In experiments on Ag (Fm-3m), the volume is 16.87 Å³/atom (diffraction). We ran EAM (force field) on Ag (silver) [I4/mmm, tetragonal] and found that its cell volume per atom is 18 A^3/atom. When Zn6S2Te3Se [P1] (at 4 GPa) is calculated with r2SCAN, the cell volume per atom is 23 A^3/atom. When PdFe5B2 [Immm, orthorhombic] is calculated with HSE06 (remark: doubtful: it relaxed to a cell whose proportions differ from the given one's by over 8%), the cell volume per atom is 11 A^3/atom. Experimentally, BaZrO3 (Pm-3m) has a volume of 14.73 Å³/atom (diffraction). When BaZrO3 [I4/mcm] is calculated with MACE-MPA-0+D3(BJ) (machine-learned potential), the cell volume per atom is 15 A^3/atom.